Simulation summary

Compound	Symmetry	Case	Functional	Remark	Work function [eV]	measured
AuCu3Sn4	P-3m1	(10-10) surface, 3.7 Å film	PBE+D3(BJ)	-	4.38	-
Ti₂MnCo(110) surface	P4/mmm	4.2 Å film	GGA-PBEsol	doubtful	4.26	-
Zn₂Al₅(001) surface	C2/m	8.3 Å film	GGA-PBE	-	4.17	-
SnSTe	P3m1	2D form, 1 layer	r²SCAN+rVV10	doubtful	5.00	-
beta-MoTe₂	-	2D form, 1 layer	DFT-LDA	-	4.73	MoTe2 (1T' (monoclinic), P21/m): work function = 4.5 eV (film, UPS)
RuAl	-	(110) surface slab, about 12 Å thick, with Mg for the outermost Al	r²SCAN	-	3.97	-
ordered Sn₀.₅Si₀.₅O₂	-	(010) surface slab, about 10 Å thick ({110} on the underlying tetragonal axes), with S for the outermost O	WC	-	5.48	-
LiPt	-	(11-20) surface slab, about 8 Å thick, with Ag for the outermost Li	GGA-PBE	-	4.59	-